tetragonal AlGaScN3 (space group I4mm), +1.6% uniaxial strain along [001], other dimensions held by PBE0 → theoretical minimum direct energy gap 2.775 eV
SnGeO4 (space group Cmmm) by r²SCAN → cell length a 6.428 Å, unit-cell parameter b 6.544 Å, cell parameter along the c axis 3.043 Å, mass density 6.623 g/cc, mean nearest-neighbor separation 1.921 Å
LiNbO3-type MgTiO3 (space group R3c), +1% uniaxial strain along [11-20] by r²SCAN (remark: without LO-TO splitting) → highest-frequency Γ mode without LO–TO splitting 793 cm⁻¹; vs lab value: unstrained MgTiO3 (R-3): highest zone-centre phonon = 714 cm⁻¹ (powder, 293 K, Raman spectroscopy)
AlGa3AsSb3 (space group Pmm2) by r²SCAN → V/N 27.3 A^3/atom
β-TeO3, at 2 GPa by PET-OMAD-S (machine-learned potential) → bulk modulus B0 100 GPa
hexagonal ordered SrCuSi0.5Ge0.5 (space group P-6m2) by r²SCAN → minimum optical phonon frequency ω_min at the Γ point (imaginary modes negative) 75.56 cm⁻¹
monoclinic ordered La3PSe1.5S0.5 (space group C2) by PET-OMAD-S (machine-learned potential) → formation enthalpy -1.82 eV/atom
BeMg3STe3 (space group R3m) by r²SCAN → electron effective mass 0.28 m₀
orthorhombic Li3ClI2 (space group Imm2), -0.75% biaxial strain in the (001) plane by GGA-PBEsol → theoretical E_gap 4.03 eV
tetragonal ordered Cs0.25K0.25Rb0.5LiTe (space group I4mm) by HSE → theoretical minimum direct energy gap 3.123 eV
trigonal ordered In0.25Al0.75Sb0.25As0.75 (space group P3m1) by GGA-PBEsol → V/N 25.7 A^3/atom
tetragonal PtMoTi4 (space group P4/mmm) by r²SCAN+rVV10 → V/N 15.9 A^3/atom
monoclinic HfSe2Br2 (space group C2/m) by vdW-DF-C09 → theoretical E_gap 0.69 eV
Sc2AuO2 (space group I4/mmm) by OFR2 → V/N 14.4 A^3/atom
monoclinic Rb2TeSOF4 (space group Cm) by r²SCAN → mean clamped-ion dielectric constant 2.497, static refractive index n(0) averaged over directions 1.580
cubic InAuHf (space group F-43m), +2% biaxial strain in the (001) plane by GGA-PBEsol → strain energy per atom 9.451 meV atom⁻¹, mean biaxial stress (tension positive) 3.531 GPa